AlGaNP (R3m, no. 160), (11-20) facet, 5.3 Å film | GGA-PBE | surface energy 0.73 J/m²
AgCo (P-6m2, no. 187), (11-20) facet, 6.7 Å film | GGA-PBEsol | net magnetic moment 0.84 μB per atom
1T-platinum diselenide (P-3m1, no. 164), Nb atom occupying a Pt lattice site, under +2.4% of biaxial strain in the (0001) plane, 1 in 9 | PBE+D3(BJ) | lattice constant a 3.862 Å | lattice constant c 4.781 Å | mean distance from the doped site to its 6 nearest neighbours 2.635 Å | change in volume per atom 2.262 %
WSSe (R3m, no. 160), isolated sheet, 1 layer | rVV10 (remark: doubtful) | ionization potential 5.16 eV
MnS2 (Pa-3) | GGA-PBE | net magnetic moment 0.33 μB per atom
Zn3Cd2SeTe4 (Cm, no. 8), neutral Zn on the Cd site (next to 3 Se and 1 Te), 30-atom cell | GGA-PBEsol | mean outward shift of the defect site's first shell of neighbours -0.147 Å | largest shift of a host atom 0.152 Å
Pt3HfS3Te4Se, isolated sheet | GGA-PBE | work function 4.43 eV
hexagonal WSi2 (P6222), (0001) surface, 4.4 Å film | GGA-PBEsol | work function 4.49 eV [experiment: WSi2 (I4/mmm): work function 4.7 eV (approximate mid-value of reported values)]
MgGa2GeN4 (I-4) | HSE06@PBE | calculated widest gap near the Fermi level 3.278 eV | calculated gap between filled and empty levels 3.278 eV
InGa3Al2P6 (P1), neutral P interstitial, 24-atom cell | PBEsol+D3 (remark: doubtful) | net spin moment of the cell 0.000 μB | largest spin moment on one atom 0.000 μB
Al4CuPt (I422, no. 97) | rSCAN | calculated band gap 0.00 eV
AlGaAs2 (P3m1, no. 156), (11-20) facet, 4.0 Å film | GGA-PBEsol | ionization potential 5.65 eV
V2TaTiO8 (P2/m, no. 10) | r²SCAN | density of states within about 0.4 eV of the Fermi level 0.408 states/eV per atom | spin polarisation near the Fermi level 98.09 % | largest spin moment on one atom 1.432 μB
ZrVNi4 (C2/m), (100) surface, 7.8 Å film | LDA | density of states within about 0.2 eV of the Fermi level 0.965 states/eV per atom
WNbTe4 (Cm, no. 8), isolated sheet, 3 layers | r²SCAN | density of states within about 0.2 eV of the Fermi level 0.473 states/eV per atom
Mo (molybdenum) | WC | density of states within about 0.4 eV of the Fermi level 0.644 states/eV per atom
Ti2Hf2C3N (R-3m, no. 166), neutral C self-interstitial, 32-atom cell, from the pure elements | SevenNet-l3i5 (machine-learned potential) | formation energy 3.50 eV
AlGa, (10-10)-oriented slab, about 8 Å thick ({211} on the underlying cubic axes), with Sn for the outermost Al | GGA-PBE | work function 3.99 eV
NbTaC2 (P-6m2, no. 187), (11-20) facet, 5.5 Å film | RPBE (remark: doubtful) | density of states within about 0.2 eV of the Fermi level 0.251 states/eV per atom
Al3Ga2P4As (Cm, no. 8), neutral missing Ga atom (site 1 of 2), 30-atom cell | r²SCAN (remark: doubtful: the moment doesn't fit the electron count, so bands are partly filled on this k-mesh) | net spin moment of the cell 2.821 μB | largest spin moment on one atom 0.233 μB
KNaLi2Te2 (Pmma), (110) surface, 9.3 Å film | GGA-PBEsol | electron affinity 2.22 eV
BiSbBr6 (R3, no. 146), isolated sheet, 3 layers | PBE0@PBE | calculated band gap 3.84 eV
Sn2ZnMgO6 (R3, no. 146) | HSE06+D3(BJ) | calculated widest gap near the Fermi level 3.763 eV | calculated gap between filled and empty levels 3.763 eV
MoTaCN (P-6m2, no. 187), (11-20) facet, 7.3 Å film | GGA-PBEsol | surface energy 2.93 J/m²
B2NAs (C2/m, no. 12) | GGA-PBE | formation energy -0.07 eV per atom
LiSbO2 (P4mm, no. 99), isolated sheet, 4 layers | HSE06@PBE | calculated band gap 2.11 eV
SrCu2O2 (I41/amd), Co substituting for Cu, 25% Co | LAK (remark: doubtful) | calculated widest gap near the Fermi level 1.591 eV [experiment: undoped SrCu2O2 (tetragonal, I41/amd): band gap 3.3 eV (direct)]
3C-silicon carbide (F-43m, no. 216), (110) facet, 4.6 Å film, hydrogen-capped | PBEsol+D3 | electron affinity 2.68 eV
Sc4AlY2N7 (C2/m, no. 12) | GGA-PBE | volume 12.1 Å³ per atom
LaTaO4 (lanthanum tantalate) (I-4m2, no. 119), (100) facet, 8.0 Å film | GGA-PBEsol | surface energy 0.47 J/m²
orthorhombic chromium vanadate (Cmcm, no. 63), (110) facet, 13.8 Å film | GGA-PBEsol | ionization potential 4.87 eV
rock-salt rubidium chloride (Fm-3m, no. 225) | GGA-PBEsol | volume 35.0 Å³ per atom [experiment: volume 35.63 Å³/atom (diffraction)]